Simulation summary

compound, space group, case, lab value, theory, remark, result
Sb4S3Se3, Pm, "+1% uniaxial strain along [010], other dimensions held", -, PBE+D3(BJ), -, harmonic mean of the directional hole effective masses 0.517 m_e; strain energy E_s 0.633 meV/atom; stress along the uniaxial loading direction (positive for tension) 0.859 GPa
Ti2SiTe6, C2/m, +2% biaxial strain in the (001) plane, -, rev-vdW-DF2, doubtful, strain energy E_s 6.465 meV/atom
WTi3N4, P-3m1, -, -, PET-MAD-S 1.6 (machine-learned potential), -, elastic stiffness constant C44 211.4 GPa; isotropic Poisson ratio (VRH) 0.237; polycrystalline P-wave velocity 8.086 km/s; transverse elastic wave velocity in the polycrystal 4.747 km/s; Debye temperature derived from elastic moduli 730.5 K
TiHfPb2O6, R3m, -, -, PBEsol, -, volume per atom 13.2 Å³/atom
thortveitite-type Cd2As2O7, -, -, -, PBEsol, -, calculated E_g^dir 1.748 eV
Sn2Li7, Cmmm, -, -, PBEsol, -, DOS near E_F (about ±0.4 eV) 0.169 states/eV per atom
cotunnite HfO2, Pnma, +2% biaxial strain in the (010) plane, unstrained HfO2 (P21/c): volume = 11.53 Å³/atom (diffraction), LDA, -, volume per atom 9.7 Å³/atom
AgLiNa6S4, C2/m, +1% biaxial strain in the (010) plane, -, PET-OMat-S (machine-learned potential), -, volume per atom 23.8 Å³/atom
Sc2Ge2Te5, P-3m1, -, -, LDA (VWN), -, calculated energy band gap 0.64 eV
Cd6S5Te, P3m1, -, -, SevenNet-l3i5 (machine-learned potential), -, minimum optical phonon frequency ω_min at the Γ point (imaginary modes negative) 21.21 cm-1
SnTiSSe3, -, 2D sheet, -, r²SCAN, -, work function 5.86 eV
InScN2, P4/mmm, -, -, PET-MAD-S 1.6 (machine-learned potential), -, volume per atom 12.0 Å³/atom
SiO2, P6_222, +1% biaxial strain in the (11-20) plane, -, non-SCC DFTB (tight binding), -, strain energy E_s 1.763 meV/atom; ⟨σ_∥⟩ (tension positive) 2.173 GPa
CrNb2Si6, C222, -, -, PET-OMat-S (machine-learned potential), without LO-TO splitting, ω_max(Γ) 434 cm-1
GeC5, P3m1, -, -, LDA, -, harmonic mean of the directional hole effective masses 0.473 m_e
CuZr, P4/nmm, -, -, PBE, -, calculated energy band gap 0.00 eV
NbHfCN, P4/mmm, -, -, SevenNet-l3i5 (machine-learned potential), -, minimum optical phonon frequency ω_min at the Γ point (imaginary modes negative) 136.9 cm-1
NbTaNa2O6, P4/m, "+3% biaxial strain in the (001) plane, other dimensions held", -, PET-OMAD-S (machine-learned potential), -, strain energy E_s 17.87 meV/atom; ⟨σ_∥⟩ (tension positive) 7.486 GPa
SnMg2Br6, -, "2D sheet, -0.8% biaxial strain in its plane", -, PBE, -, strain energy E_s 0.681 meV/atom; mean in-plane stress (σ_xx + σ_yy)/2 (negative in compression) -0.293 N/m
Ge9SnSi2, Cm, +1.5% uniaxial strain along [010], -, PET-OMat-S (machine-learned potential), -, strain energy E_s 1.630 meV/atom; stress along the uniaxial loading direction (positive for tension) 1.461 GPa
SnWO5, Amm2, -, -, LDA, -, crystallographic density D_x 6.595 g/cm3; average nearest-neighbor distance 1.892 Å; unit-cell parameter a 3.803 Å; unit cell dimension b 3.788 Å; lattice constant c 13.37 Å; average of the 6 shortest interatomic distances from the Sn site 2.085 Å
GaCsOTe, Pmm2, -, -, MACE-MPA-0 (machine-learned potential), -, E_f -1.06 eV atom⁻¹
Cu4In3AlO8, P2/m, -, -, MACE-MPA-0 (machine-learned potential), without LO-TO splitting, ω_max(Γ) 675 cm-1
wurtzite ZnTe, P6_3mc, -, volume = 27.59 Å³/atom (diffraction), rSCAN, -, volume per atom 28.6 Å³/atom
CdHgZnS3, P3m1, -, -, PBEsol, without LO-TO splitting, ω_max(Γ) 323 cm-1
CdMgNF, P3m1, -, -, MACE-MPA-0 (machine-learned potential), -, volume per atom 16.2 Å³/atom
AgCo, P-3m1, -, -, MACE-MPA-0 (machine-learned potential), -, bulk modulus K 123 GPa
Ba3Sn2, P43212, -, -, LDA, -, calculated E_g^dir 0.576 eV
Ta2O5, Cmmm, -0.5% biaxial strain in the (001) plane, unstrained Ta2O5 (phase not stated): density = 8.2 g/cm³ (given as specific gravity), PBEsol, -, unit-cell parameter a 3.826 Å; unit cell dimension b 12.95 Å; lattice constant c 3.868 Å; crystallographic density D_x 7.657 g/cm3; average nearest-neighbor distance 1.930 Å; d_min(Ta–first shell) 1.894 Å
NiPt5Ge2Si2, Cm, -3% biaxial strain in the (001) plane, -, PBEsol, doubtful: it includes the strain energy of another functional's geometry, strain energy E_s 35.44 meV/atom
HgCdS2, P3m1, -, -, HSE06, -, calculated energy band gap 1.17 eV
RuCoSi2, P4mm, at 9 GPa, -, PBE, -, unit-cell parameter a 3.038 Å; lattice constant c 5.145 Å; crystallographic density D_x 7.560 g/cm3; average nearest-neighbor distance 2.311 Å; d_min(Ru–first shell) 2.392 Å; first-shell Ru bond distance (max.) 3.038 Å